Ba2SrSO6 (space group Fm-3m), at 1.5 GPa; DFT (PBEsol); volume 13 Å³/atom
BiAsTe3 (space group Cm); HSE06+D3(BJ); volume 30 Å³/atom
Cu2LiY3 (space group P4/mmm); HSE12; volume 23 Å³/atom
Ca5SeS3Te (space group Cm); PET-MAD-S 1.6 (machine-learned potential); volume 26 Å³/atom
CuAl2-type Ta2Ni (space group I4/mcm); vdW-DF; volume 16 Å³/atom; vs observed: volume = 15.55 Å³/atom (diffraction)
RuGe2Al6 (space group P-62m); PET-OMat-S (machine-learned potential); volume 17 Å³/atom
Pt3Mn2 (space group I4/mmm); PET-OMat-S (machine-learned potential) (remark: not the ground state); volume 15 Å³/atom
Zn4MgSe5 (space group I-4m2); hybrid DFT (HSE06); volume 24 Å³/atom
Ga4AsSb3 (space group Pmm2); optB88-vdW; volume 28 Å³/atom
TlRbTeSe4 (space group Cm); DFT (r2SCAN); volume 32 Å³/atom
Sr2BiBr2 (space group I4/mmm); hybrid DFT (HSE06); volume 37 Å³/atom
Ti6Cd2Cu (space group Fmmm); hybrid DFT (HSE06); volume 17 Å³/atom
Pd4SiGe (space group Imma); hybrid DFT (HSE06); volume 15 Å³/atom
CuReV2As2 (space group Imma); DFT (PBEsol); volume 14 Å³/atom
AlGa2PSb2 (space group P3m1), under biaxial strain of +1% in the (10-10) plane; DFT (r2SCAN); volume 26 Å³/atom
Au3Ag (space group P-6m2); DFT (PBEsol); volume 17 Å³/atom
Zn3HgMg2O6 (space group P3m1); HSEsol; volume 12 Å³/atom
Mg4Te3O (space group P-43m); hybrid DFT (HSE06); volume 26 Å³/atom
GeSi8C (space group R3m), under biaxial strain of +0.5% in the (10-10) plane; PET-OMat-S (machine-learned potential); volume 19 Å³/atom
Mo6B3C (space group Amm2), -0.5% biaxial strain in the (001) plane; SevenNet-0 (machine-learned potential); volume 12 Å³/atom
PdNi5Mg3Sb3 (space group Imm2); DFT (r2SCAN); volume 15 Å³/atom
GaCsGeSeS3 (space group P1); DFT (r2SCAN); volume 30 Å³/atom
rocksalt hafnium(IV) carbide (space group Fm-3m); PET-OMAD-S (machine-learned potential); volume 12 Å³/atom
AuC2N3 (space group Cmcm), under biaxial strain of +1.2% in the (001) plane; r2SCAN+rVV10; volume 14 Å³/atom
Pt3Se4Te2 (space group P3m1), uniaxial strain ∥ [11-20]: +0.8%; rVV10; volume 23 Å³/atom
Nb2CuAg3 (space group P-6m2); MACE-MPA-0 (machine-learned potential); volume 17 Å³/atom
HfZn2O4 (space group C2/m); DFT (PBEsol); volume 13 Å³/atom
InYSe2 (space group R-3m); DFT (r2SCAN); volume 29 Å³/atom
Ta5Ti3C4 (space group Cm); MACE-MPA-0 (machine-learned potential); volume 14 Å³/atom
InK2CsCl6 (space group R3), under biaxial strain of -2% in the (0001) plane; PET-MAD-S 1.6+D3(BJ) (machine-learned potential); volume 33 Å³/atom
AlIrMnTa (space group F-43m), uniaxial strain ∥ [111]: +0.75%; DFT (PBEsol); volume 14 Å³/atom
Al5Ag3 (space group Amm2); EAM (force field) (remark: doubtful: it relaxed to a cell whose proportions differ from the given one's by over 8%); volume 17 Å³/atom